formula & symmetry & case & functional & result & expt. \\
\hline
triclinic ordered RbSbS$_{0.5}$TeSe$_{0.5}$ & P1 & - & r2SCAN meta-GGA & highest phonon frequency at q = 0 for the cell used in the calculation 333.0 cm^-1 & - \\
cubic boron arsenide & - & ε_[001] = +1%, uniaxial & PET-OMAD-S+D3(BJ) (machine-learned potential) & volume 13 Å3/atom & unstrained BAs (F-43m): volume = 13.63 Å³/atom (diffraction) \\